HSE03 gives a neutral O vacancy (site 5 of 5) in SrFe12O19 (space group P63/mmc) (64-atom cell) (remark: doubtful: the run may have ended in a false, metastable or unconverged electronic or spin state) a net spin magnetization integrated over the cell of 114 μ_B and a maximum local spin moment of 4.201 μ_B.

PET-OMAD-S (machine-learned potential) gives the (110) facet of MgSc₂Zn (space group P4/mmm) (7.0 Å film) a surface energy per unit area of 1.16 J/m2.

r2SCAN+D3(BJ)+SOC gives the (001) facet of RbZnI₃ (space group C2/m) (5.8 Å film) (remark: doubtful: it includes the strain energy of another functional's geometry) a surface energy per unit area of 0.10 J/m2.

When NiMoO4 (C2/m) is measured, a = 9.566, b = 8.734, c = 7.649 Å (single crystal, 298 K, X-ray diffraction, on the paper's own axes). HSE06 predicts that α-NiMoO₄ has a unit cell dimension a of 9.600 Å, a lattice parameter b of 8.782 Å, a unit cell dimension c of 7.642 Å and a β angle of the conventional unit cell of 114.0 degrees.